Computed values

Task: estimate the r2SCAN result for the point defect C<sub>i</sub>[0] in Al<sub>3</sub>Ni<sub>3</sub>PtCo in Pm, No. 6 (24-site supercell).
Answer: electronic DOS in a window of about ±0.4 eV centered on the Fermi energy 0.499 states/eV per atom

Q: What does r²SCAN+SOC give for BiAu<sub>4</sub>Pd<sub>5</sub>(110) in P4/mmm, No. 123 (9.5 Å slab)?
A: The electronic DOS in a window of about ±0.2 eV centered on the Fermi energy is 0.524 states/eV per atom.

Task: estimate the r²SCAN+D3(BJ) result for an atomically thin sheet of alpha-zirconium nitride chloride (3-layer stack).
Answer: mean nearest-neighbor separation 2.297 angstrom, z<sub>max</sub> − z<sub>min</sub> of the atomic positions 21.80 angstrom and average spacing between adjacent layers 8.075 angstrom

Q: What does r2SCAN give for V2Fe3NiZn6 in I4mm (remark: doubtful)?
A: The electronic DOS in a window of about ±0.4 eV centered on the Fermi energy is 0.501 states/eV per atom, the spin polarization around the Fermi energy is -21.78 %, the maximum spin magnetic moment on a single atom is 2.924 μ_B and the ΔH<sub>mix</sub> relative to VNi<sub>2</sub>Zn<sub>3</sub> (P4/mmm) and VFe<sub>2</sub>Zn<sub>3</sub> (P4/mmm) is 1.644 meV/atom.

Task: estimate the HSE06 result for TiNb<sub>2</sub>HfO<sub>8</sub>(010) in Cmm2, No. 35 (10.1 Å slab) (remark: doubtful: it includes the strain energy of another functional's geometry).
Answer: γ<sub>surf</sub> 0.74 J m⁻²

Task: estimate the PET-OMat-S (machine-learned potential) result for NiMoSi(100) in Pnma, No. 62 (8.9 Å slab).
Answer: γ<sub>surf</sub> 2.91 J m⁻²

Task: estimate the PBEsol result for the point defect Fe<sub>Ge</sub> in AgGeSiP<sub>3</sub> in Cm, No. 8 (dopant: Fe, 16.7%).
Answer: unit-cell edge length a 12.60 angstrom, lattice constant b 3.665 angstrom, c-axis length 5.618 angstrom, mean dopant-site bond length (CN = 4) 2.128 angstrom and change in average atomic volume -2.174 %

Q: What does r²SCAN+D3(BJ) give for the point defect P<sub>Se</sub> (site 2 of 2) in Zr<sub>3</sub>S<sub>3</sub>Se<sub>2</sub>Te in P3m1, No. 156 (dopant: P, 7.14%)?
A: The electronic DOS in a window of about ±0.4 eV centered on the Fermi energy is 0.166 states/eV per atom.

Q: What does PBEsol give for the point defect Bi<sub>Zr</sub> in TiZrBa<sub>2</sub>O<sub>6</sub> in P4mm, No. 99 (1-in-4 replacement) (remark: doubtful)?
A: The calculated maximum bandgap in the neighbourhood of the Fermi energy is 1.219 eV.
As measured, undoped TiZrBa2O6 (alloy, Pm-3m) has a band gap of 3.3 eV (diffuse reflectance).

Task: estimate the HSE06 result for Zn<sub>4</sub>Ni<sub>2</sub>Sc<sub>5</sub>Y in C2/m, No. 12.
Answer: electronic DOS in a window of about ±0.4 eV centered on the Fermi energy 0.520 states/eV per atom and ΔH<sub>mix</sub> relative to Sc<sub>3</sub>NiZn<sub>2</sub> (Cmmm) and Y<sub>3</sub>NiZn<sub>2</sub> (Cmmm) 10.38 meV/atom

Task: estimate the PBEsol result for a film, in (110) orientation, of ZnTa<sub>8</sub> (ca. 14 Å thick, outermost tantalum exchanged for zirconium).
Answer: electronic DOS in a window of about ±0.2 eV centered on the Fermi energy 1.162 states/eV per atom

Q: What does MACE-MPA-0 (machine-learned potential) give for Mn2Ni10Al3Ga in Amm2?
A: The polycrystalline transverse sound velocity is 2.859 km s⁻¹ and the θ<sub>D</sub>^el is 418.8 K.